Simulation summary

formula; space group; case; functional; remark; result; lab value
orthorhombic CdZnSSe; #25; +1.6% uniaxial strain along [001], other dimensions held; DFT (PBE); doubtful; "mean electronic relative permittivity 7.049; long-wavelength refractive index (mean over directions) 2.655"; -
Sb2NAs; P-4m2; -; SCAN; -; "density of states within about 0.2 eV of the Fermi level 0.256 states/eV per atom; mean Fermi velocity 4.737 10⁵ m/s"; -
cubic iron; #225; -; rSCAN; doubtful; "density of states within about 0.2 eV of the Fermi level 1.580 states/eV per atom; mean Fermi velocity 3.812 10⁵ m/s"; -
LiCuH2; P4/mmm; -; PBEsol+D3(BJ); -; volume 6.7 Å³ per atom; -
Ti6AgAu; P4/mmm; P4/mmm order with 67% unlike pairs; DFT (r2SCAN); -; volume 16.8 Å³ per atom; -
Au3In2Ag; C2/m; -; DFT (PBEsol); -; mean distance from the Ag site to its 8 nearest neighbours 2.988 Å; -
orthorhombic Ti2VWSi8; #21; -; PET-MAD-S 1.6 (machine-learned potential); -; bulk modulus 160 GPa; -
orthorhombic SrCa2MgGe2; #31; on the lattice of SrCa2MgPb2; DFT (PBE); -; "mean distance to the nearest neighbour 3.011 Å; mean distance from the Ge site to its first shell of neighbours 3.315 Å"; -
cubic Ru3Al; #225; at 12 GPa; DFT (PBEsol); -; net magnetic moment 0.28 μB per atom; -
hexagonal Mg2PBr; #187; +1.5% shear strain between [1-100] and [11-20]; DFT (PBE); -; mean electron effective mass 0.31 electron masses; -
HfTiSi4; Amm2; -; PET-MAD-S 1.6 (machine-learned potential); -; volume 15.1 Å³ per atom; -
6R-CaSi2; R-3m; started as R-3m (form 2); PET-MAD-S 1.6 (machine-learned potential); -; formation energy -0.42 eV per atom; formation enthalpy -0.52181 eV/atom
matlockite-type BaFCl; -; at 2 GPa; PBEsol+D3; -; mean electron effective mass 0.56 electron masses; -
monoclinic hafnium titanate; #8; +2% biaxial strain in the (010) plane; DFT (r2SCAN); -; "longest distance from O to its first shell of neighbours 2.387 Å; strain normal to the (010) plane -1.548 %"; -
β-Pd3Mg; -; -; DFT (PBEsol); -; calculated band gap 0.00 eV; -
ZrSeTe; -; 2D slab, +1% biaxial strain in its plane; DFT-LDA; doubtful; density of states within about 0.2 eV of the Fermi level 0.223 states/eV per atom; -
monoclinic GeSi2N4; #6; -; GFN1-xTB (tight binding); -; mean electron effective mass 0.88 electron masses; -
monoclinic Pb2Sn4SSe5; #8; -; MACE-MPA-0 (machine-learned potential); without LO-TO splitting; highest zone-center phonon frequency 184 cm⁻¹; -
monoclinic Rb3Bi2; #15; -; DFT (PBEsol); -; mean distance from the Rb site to its first shell of neighbours 3.996 Å; -
hexagonal gallium phosphide; -; -; DFT (PBEsol); -; volume 20.1 Å³ per atom; GaP (F-43m): volume 20.24 Å³/atom (diffraction)
BaAs2; P6/mmm; -; DFT (PBEsol); -; formation energy -0.79 eV per atom; -
germanium selenide; -; 2D slab, on the lattice of GeTe; PET-OMAD-S (machine-learned potential); -; lowest optical phonon at the zone centre (negative if imaginary) 32.45 cm⁻¹; -
rhombohedral Pb4SeTe3; #160; -; DFT (PBE); -; hole mass (harmonic mean over directions) 0.454 m_e; -
orthorhombic HfZrTiN3; #44; -0.8% biaxial strain in the (001) plane; DFT (PBE); -; "density of states within about 0.2 eV of the Fermi level 0.391 states/eV per atom; energy relative to the unstrained cell 2.399 meV/atom; mean in-plane stress, positive in tension -4.159 GPa"; -
tetragonal ZnGaAlSe4; #82; -; SevenNet-0 (machine-learned potential); -; formation energy -0.75 eV per atom; -
tetragonal titanium orthosilicate; #109; at 6 GPa; DFT (PBE); -; volume 9.1 Å³ per atom; -
SnGeSSe; P21/m; -; optB88-vdW; -; calculated band gap 0.66 eV; -
tetragonal Cs2NiO2; #139; -; DFT (PBEsol); -; volume 25.4 Å³ per atom; -
InGa3AlN5; Cm; +1% uniaxial strain along [100]; GFN1-xTB (tight binding); -; volume 13.6 Å³ per atom; -
orthorhombic Ga3AlAs4; #38; -4.5% uniaxial strain along [001]; DFT (PBE); -; "lattice constant a 4.138 Å; lattice constant b 8.270 Å; lattice constant c 10.98 Å; density 4.735 g/cm³; mean distance to the nearest neighbour 2.478 Å; shortest distance from Ga to its first shell of neighbours 2.483 Å"; -
tetragonal Ca3PbF8; #123; -; DFT (PBE); -; elastic Debye temperature 364.4 K; -
trigonal ZnAl2SnO6; #164; -2% biaxial strain in the (0001) plane; PBE+D3(BJ); -; lowest optical phonon at the zone centre (negative if imaginary) 41.38 cm⁻¹; -